crystal & symmetry & system & lab value & method & remark & result \\
\hline
hexagonal Zn$_4$InAlO$_7$ & P6$_3$/mmc & ε_[1$\bar{1}$00] = -2.4%, uniaxial & - & HSE06@PBE & - & theoretical E$_g$ (direct) 3.040 eV \\
tetragonal FeZr$_2$Ga$_2$ & P4/mbm & - & - & PET-OMat-S (machine-learned potential) & - & softest optical mode frequency at q = 0 (negative if unstable) 46.32 cm-1 \\
Co6PdPt3Ni4 & P1 & - & - & r2SCAN & - & formation energy -0.07 eV per atom \\
rhombohedral CsCN (cesium cyanide) & R3m & - & - & PET-OMat-S (machine-learned potential) & - & elastic stiffness coefficient c$_{44}$ 16.89 GPa; ν$_{VRH}$ 0.188; isotropic aggregate V$_P$ 3.014 km/s; S-wave velocity of the polycrystalline material 1.869 km/s; Debye temperature Θ$_D$ from the average sound velocity 205.6 K \\
Y3Al3In2N8 & P2/m & - & - & DD-RSH-CAM & - & theoretical bandgap energy 3.12 eV \\
rhombohedral SrBi$_2$S$_4$ & R$\bar{3}$m & in the CaBi$_2$S$_4$ lattice & - & N12-SX & - & theoretical bandgap energy 1.86 eV \\
Hf3TaSiGe & C2 & - & - & HSE03+SOC & - & theoretical bandgap energy 0.00 eV \\
orthorhombic Cd$_2$FeHgTe$_4$ & Pmm2 & ε_[010] = +1.5%, uniaxial & - & HISS & - & average volume per atom 33.7 Å^3/atom \\
C8H18As2O4 & C2/m & at 2 GPa & - & r2SCAN+D3(BJ) & doubtful & effective mass of electrons 3.02 mₑ \\
trigonal Ta$_2$VWN$_4$ & P3m1 & ε$_{biax}$ = -2.4% in the (0001) plane & - & PET-OMat-S (machine-learned potential) & - & strain-induced change in total energy 28.40 meV/atom; mean in-plane stress (negative in compression) -19.20 GPa \\
tetragonal Ag$_2$TlFeS$_4$ & I$\bar{4}$ & - & - & PET-OMat-S (machine-learned potential) & - & softest optical mode frequency at q = 0 (negative if unstable) 41.60 cm-1 \\
tetragonal CaAg$_6$Sn$_2$ & P4/mmm & - & - & r2SCAN & - & average volume per atom 21.5 Å^3/atom \\
monoclinic Sc$_3$GaAl$_4$N$_8$ & Cm & - & - & PBEsol & - & formation energy -1.43 eV per atom \\
LiCdBr3 & C2/m & - & - & rev-vdW-DF2 & - & formation energy -1.30 eV per atom \\
body-centered cubic silver & - & under an applied pressure of 7.5 GPa & Ag (Fm-3m) at ambient pressure: volume = 16.87 Å³/atom (diffraction) & MACE-MPA-0 (machine-learned potential) & - & average volume per atom 16.9 Å^3/atom \\
tetragonal LaAg$_2$AlPb & I4mm & I4mm chemical order, 50% hetero-pairs & - & N12 & doubtful: it includes the strain energy of another functional's geometry & energy difference ΔE with respect to the P4/mmm ordered configuration -15.01 meV/atom \\